Task: estimate the LDA result for Rh3 Ti1 (space group Pm-3m, no. 221).
Answer: electronic density of states near the Fermi level (within about 0.2 eV) 0.949 states/eV per atom and mean Fermi speed 3.982 10⁵ m/s

Task: estimate the PBEsol result for the (010) Ba1 S3 Sn1 surface (space group Pnma, no. 62) (thickness t = 7.9 Å).
Answer: surface energy σ 0.5 J/m2

Q: What does HSE12 give for Al2 Ge4 Sr3 (space group C2/m, no. 12)?
A: The computed Eg is 0.0 eV.

Task: estimate the r2SCAN result for a neutral Se-on-In antisite in a sheet of InSb2Se (36-atom cell, from the pure elements).
Answer: defect formation energy 1.8 eV

Task: estimate the LDA result for the (110) Mo8 Nb1 surface (space group I4/mmm, no. 139) (thickness t = 13.3 Å).
Answer: work function φ 4.4 eV

Task: estimate the HSE06 result for a neutral In vacancy (VIn) (site 5 of 5) in Ag1 In5 Ni2 Pd2 (space group P3m1, no. 156) (30-atom simulation cell).
Answer: electronic density of states near the Fermi level (within about 0.4 eV) 0.376 states/eV per atom

Task: estimate the rMS-RPBEl result for diterbium trioxide (space group P-3m1, no. 164).
Answer: electronic density of states near the Fermi level (within about 0.2 eV) 1.923 states/eV per atom, spin polarization near EF -100 % and largest atomic spin magnetic moment 5.817 Bohr magnetons

Q: What does HSEsol give for the (11-20) As2 Ba1 La1 Ni2 surface (space group P-3m1, no. 164) (thickness t = 6.2 Å)?
A: The electronic density of states near the Fermi level (within about 0.2 eV) is 0.684 states/eV per atom.

Q: What does HISS give for the (101) surface of CaSc4Zn5 (space group P4/mmm) (9.9 Å film)?
A: The work function φ is 3.5 eV.

Task: estimate the r2SCAN+rVV10 result for Cr incorporated on the Co sublattice (CrCo) in lead cobalt tungstate (space group C2/m, no. 12) (1-in-4 replacement) (remark: not the ground state).
Answer: M_tot per cell 11 Bohr magnetons and largest atomic spin magnetic moment 2.576 Bohr magnetons

Task: estimate the r2SCAN+D3(BJ) result for a 2D form of silicon monophosphide (space group R3m, no. 160) (1-layer).
Answer: IP 6.2 eV

Task: estimate the r2SCAN result for the (010) Pd2 Si1 Yb1 surface (space group Pnma, no. 62) (thickness t = 6.9 Å).
Answer: electronic density of states near the Fermi level (within about 0.2 eV) 2.461 states/eV per atom

Task: estimate the PBEsol result for the (100) La2 Sb1 surface (space group Pnma, no. 62) (thickness t = 10.3 Å).
Answer: electronic density of states near the Fermi level (within about 0.2 eV) 1.380 states/eV per atom

Q: What does r2SCAN give for Ga incorporated on the vanadium sublattice (Ga_V) (site 3 of 3) in Ba1 O8 V3 (space group P2_1/m, no. 11) (1-in-12 replacement)?
A: The lattice parameter along the a axis is 7.416 Å, the lattice parameter b is 5.515 Å, the lattice parameter c is 8.236 Å, the average distance from the impurity site to its closest neighbour is 1.838 Å and the per-atom volume change ΔV/V0 is 0.011 %.

Task: estimate the PBEsol result for Fe incorporated on the Ni sublattice (FeNi) in Ba3 Ca1 Ni1 (space group R-3m, no. 166) (1-in-7 replacement).
Answer: energy of substitution 1.7 eV

Task: estimate the rev-vdW-DF2 result for Mo1 O4 W1 (space group P-6m2, no. 187) (ε_biaxial = +2%, strain plane (0001)).
Answer: lattice parameter along the a axis 2.881 Å and lattice parameter c 9.923 Å

Q: What does PET-OMat-S (machine-learned potential) give for Zn incorporated on the Cu sublattice (Zn_Cu) in Cu2 V3 (space group I4/mmm, no. 139) (1-in-10 replacement)?
A: The energy of substitution is -0.1 eV.

Task: estimate the PBEsol result for the (110) Ir1 Mg1 Zn1 surface (space group I4mm, no. 107) (thickness t = 4.4 Å).
Answer: surface energy σ 1.5 J/m2

Task: estimate the EV93 result for the (100) Cl3 Rb1 surface (space group P-1, no. 2) (thickness t = 5.5 Å).
Answer: computed Eg 2.7 eV

As measured, ZnSnP2 (I-42d) has a band gap of 1.64 eV (chalcopyrite, photoelectrochemical measurement).
Q: What does HSE06 give for chalcopyrite-type zinc tin diphosphide?
A: The computed largest energy gap near the Fermi level is 1.687 eV and the computed E_gap (HOMO-LUMO) is 1.687 eV.

Q: What does SevenNet-0 (machine-learned potential) give for Ba3Mg4Au4 (space group Immm)?
A: The compression modulus is 37 GPa.

Task: estimate the PBEsol+DMFT result for O substituting for C in Ni3C (space group R-3c) (1 in 8).
Answer: max. long-lived d moment (PM state) 0.112 Bohr magnetons and maximum instantaneous local moment of a d shell 1.059 Bohr magnetons

Q: What does HSE06 give for Ge4 Sb2 Se1 Te5 (space group Pm, no. 6)?
A: The computed Eg is 0.0 eV.

Q: What does HSE06 give for a neutral Mn vacancy (VMn) in ilmenite-type sodium manganese trichloride (30-atom simulation cell)?
A: The computed E_gap (HOMO-LUMO) is 1.522 eV, the M_tot per cell is 23 Bohr magnetons and the largest atomic spin magnetic moment is 4.588 Bohr magnetons.

Task: estimate the PBEsol+DMFT result for the (0001) Co4 Ni3 surface (space group P6_3/m, no. 176) (thickness t = 5.9 Å).
Answer: max. long-lived d moment (PM state) 1.288 Bohr magnetons, maximum instantaneous local moment of a d shell 1.766 Bohr magnetons and quasiparticle mass renormalisation 3.095

Q: What does MS2 give for neutral interstitial In (In_i) in Ca1 Cl6 In2 Pb1 (space group R3, no. 146) (30-atom simulation cell)?
A: The M_tot per cell is 1 Bohr magnetons and the largest atomic spin magnetic moment is 0.298 Bohr magnetons.

Q: What does r2SCAN+rVV10 give for In incorporated on the Ge sublattice (InGe) in Cd1 Ge1 K2 O4 (space group I-4, no. 82) (1-in-4 replacement)?
A: The M_tot per cell is 1 Bohr magnetons and the largest atomic spin magnetic moment is 0.172 Bohr magnetons.

Q: What does AM05 give for Ag1 B4 Ni7 (space group Imma, no. 74) (dopant pair: middle) (remark: doubtful: it includes the strain energy of another functional's geometry)?
A: The pairwise interaction energy ΔE_int (positive = repulsive) is -0.165 eV.

Q: What does PBEsol give for Sr2Rh4Ga3Sn (space group P-4m2)?
A: The electronic density of states near the Fermi level (within about 0.4 eV) is 0.461 states/eV per atom.

Q: What does HSE06 give for the (11-20) Cd3 Mg2 S1 Te4 surface (space group R3m, no. 160) (thickness t = 8.9 Å)?
A: The surface energy σ is 0.2 J/m2.

Task: estimate the PBEsol result for a neutral Pt vacancy (next to 9 Pt and 3 W) in WPt5 (space group R32) (24-atom cell).
Answer: electronic density of states near the Fermi level (within about 0.4 eV) 0.843 states/eV per atom

Task: estimate the HSE06 result for the (100) Ge2 Ir1 Ti2 surface (space group P4/mnc, no. 128) (thickness t = 6.4 Å).
Answer: electronic density of states near the Fermi level (within about 0.2 eV) 0.330 states/eV per atom